RbNaLi2Se2 (P4mm) (on the lattice of RbNaLi2S2) was studied in HSE, where its theoretical direct band gap equals 3.198 eV.
AlPS$_2$Se$_2$ (P1) was studied in rMGGAC, where its theoretical direct band gap equals 2.838 eV.
Within GGA-PBEsol, Ba$_2$CaZn$_3$O$_3$S$_3$ (R3) (biaxially strained by -1.5% in the (0001) plane) is found to have a theoretical direct band gap of 2.576 eV.
In$_2$Al$_4$P$_3$As$_3$ (P3m1) (biaxially strained by +1% in the (0001) plane) was studied in HSE, where its theoretical direct band gap equals 1.719 eV, its strain energy equals 2.352 meV/atom and its average in-plane stress (σ$_{xx}$ + σ$_{yy}$)/2 (tensile > 0) equals 1.588 GPa.
YCuSe$_2$ (yttrium copper selenide) (R$\bar{3}$m) was studied in LDA, where its theoretical direct band gap equals 1.974 eV.
Within HSE, Ti2Ge5C7 (R3m) (+2.4% biaxial strain in the (0001) plane, other dimensions held) is found to have a theoretical direct band gap of 2.409 eV.
Within HSE, AgSeO3 (P21/m) (+1.5% biaxial strain in the (001) plane) is found to have a theoretical direct band gap of 2.434 eV, a strain energy of 2.101 meV/atom and an average in-plane stress (σ$_{xx}$ + σ$_{yy}$)/2 (tensile > 0) of 1.722 GPa.
Ba$_4$BiSbO$_8$ (Cmmm) was studied in r²SCANh, where its theoretical direct band gap equals 3.228 eV.
As measured, CsCdCl3 (P63/mmc) has an optical gap of 4.75 eV (optical absorption). Within GW (G₀W₀@PBE), cubic CsCdCl$_3$ is found to have a theoretical direct band gap of 4.389 eV.
In the lab, MgZnO2 (alloy, P63mc) shows a band gap of 4.5 eV (film). Within HSE, MgZnO$_2$ (magnesium zinc oxide) (R3m) (uniaxial [11$\bar{2}$0] strain of -1.5%) is found to have a theoretical direct band gap of 3.359 eV.
Within HSE, Zn4S3Se (Pmm2) is found to have a theoretical direct band gap of 2.967 eV.
Mg$_5$STe$_4$ (R3m) was studied in MS-B86bl, where its theoretical direct band gap equals 2.521 eV.
ZnPbP$_2$ (zinc lead phosphide) (I$\bar{4}$2d) was studied in GAM (remark: doubtful: the gap is so narrow that the bands may be crossed or inverted), where its theoretical direct band gap equals 0.098 eV.
Within HSE06+D3(BJ), Sn$_2$STe$_3$ (Cm) (remark: doubtful: the gap is so narrow that the bands may be crossed or inverted) is found to have a theoretical direct band gap of 0.636 eV.
Within PBEsol0, CsRhTe$_2$ (cesium rhodium telluride) (R$\bar{3}$m) is found to have a theoretical direct band gap of 1.818 eV.
GaB$_3$As$_2$PSb (Cm) was studied in HSE, where its theoretical direct band gap equals 0.469 eV and its directionally averaged hole effective mass (harmonic mean) equals 0.209 m0.
Cs$_3$RbSe$_2$ (cesium rubidium selenide) (P$\bar{4}$m2) was studied in HSE, where its theoretical direct band gap equals 2.629 eV.
Mg$_2$Zn$_3$SSe$_4$ (R3m) (biaxially strained by -0.8% in the (10$\bar{1}$0) plane) was studied in PBE0, where its theoretical direct band gap equals 3.312 eV, its strain energy equals 0.968 meV/atom and its average in-plane stress (σ$_{xx}$ + σ$_{yy}$)/2 (tensile > 0) equals -0.821 GPa.
Within LDA (VWN), MgHgS2 (P-4m2) is found to have a theoretical direct band gap of 0.927 eV.
RbClF$_2$ (R$\bar{3}$m) (keeping the KClF$_2$ lattice) was studied in HSE, where its theoretical direct band gap equals 5.506 eV.
Within B1WC, Ba3As2Bi (P-62m) is found to have a theoretical direct band gap of 1.163 eV.
In$_2$Al$_2$NP$_3$ (Amm2) (biaxially strained by -3% in the (001) plane) was studied in HISS, where its theoretical direct band gap equals 0.297 eV, its strain energy equals 16.23 meV/atom and its average in-plane stress (σ$_{xx}$ + σ$_{yy}$)/2 (tensile > 0) equals -4.488 GPa.
Within r²SCANh, In2Al3As5 (I-4m2) (at 1 GPa) is found to have a theoretical direct band gap of 2.006 eV.
Within evGW0@r²SCAN, CaMgBiCl (calcium magnesium bismuth chloride) (R$\bar{3}$m) is found to have a theoretical direct band gap of 2.261 eV.
Ag$_2$InScO$_4$ (silver indium scandium oxide) (P$\bar{3}$m1) was studied in r²SCANh, where its theoretical direct band gap equals 2.859 eV.
Al$_5$As$_2$Sb$_3$ (I$\bar{4}$m2) (biaxially strained by +2% in the (001) plane) was studied in HSE, where its theoretical direct band gap equals 1.322 eV.
In$_2$GaAlSb$_4$ (indium gallium aluminum antimonide) (P$\bar{4}$m2) was studied in LDA (remark: doubtful: the gap is so narrow that the bands may be crossed or inverted), where its theoretical direct band gap equals 0.117 eV.
Within GW (G₀W₀@r²SCAN), GeSi$_5$C$_6$ (P31m) (keeping the SnSi$_5$C$_6$ lattice) is found to have a theoretical direct band gap of 3.290 eV.
Within QSGW, Ag2InBS4 (I-4) (+1% biaxial strain in the (001) plane) is found to have a theoretical direct band gap of 2.879 eV.
Within LAK, fergusonite LuNbO$_4$ is found to have a theoretical direct band gap of 4.278 eV.
As measured, Ba2ScSbO6 (Fm-3m) has a band gap of 4.2 eV (powder, diffuse reflectance). Ba2ScSbO6 (Fm-3m) was studied in HSE, where its theoretical direct band gap equals 5.510 eV.
Within LDA, CdZn$_7$S$_6$Se$_2$ (P3m1) is found to have a theoretical direct band gap of 1.165 eV.